Simulation summary

Within DFT (r2SCAN), the Pr2Rh2Cu (011) surface [Cmce] is found to have a work function Φ of 3.00 eV.

Within DFT (r2SCAN), the (20-1) surface of Sc2Mn3Al [C2] is found to have a work function Φ of 3.04 eV.

The (010) surface of Sc4GeTe3 [P2/c] was studied in DFT (r2SCAN), where its work function Φ equals 3.38 eV.

the CsCl-type ZrIr (111) surface was studied in DFT (r2SCAN), where its work function Φ equals 3.25 eV.

Within DFT (r2SCAN), the Ti6BN3 (10-3) surface [P21/m] is found to have a work function Φ of 3.85 eV.

The (111) surface of B2 TiCo [Pm-3m] was studied in DFT (r2SCAN), where its work function Φ equals 3.62 eV.

Within DFT (r2SCAN), the LaMg3Ir (10-4) surface [P21/m] is found to have a work function Φ of 3.49 eV.

the In2Ga (110) surface [I4/mcm] was studied in r2SCAN+rVV10, where its work function Φ equals 4.04 eV.

the C15 CaPd2 (311) surface [Fd-3m] was studied in DFT (r2SCAN), where its work function Φ equals 3.54 eV.

Within DFT (r2SCAN), the Pt4Cu3Ge (114) surface [I4/mmm] is found to have a work function Φ of 5.17 eV.

The (11-22) surface of Lu2CoAl3 [P63/mmc] was studied in DFT (r2SCAN), where its work function Φ equals 3.81 eV.

Within DFT (r2SCAN), the CaIn2 (10-12) surface [P63/mmc] is found to have a work function Φ of 3.46 eV.

The (102) surface of MnCoGa2 [P4/mmm] was studied in DFT (r2SCAN), where its work function Φ equals 4.65 eV.

The (100) face of verbeekite (PdSe2) was studied in DFT (r2SCAN), where its work function Φ equals 5.67 eV. When PdSe2 (puckered pentagonal layered, Pbca) is measured, the work function is 4.88 eV (film, 20 layers, Kelvin probe force microscopy).

Within DFT (r2SCAN), the (021) surface of Hf3PtN [Pnma] is found to have a work function Φ of 4.01 eV.

Within DFT (r2SCAN), the tetragonal W5Si3 (111) surface is found to have a work function Φ of 4.55 eV.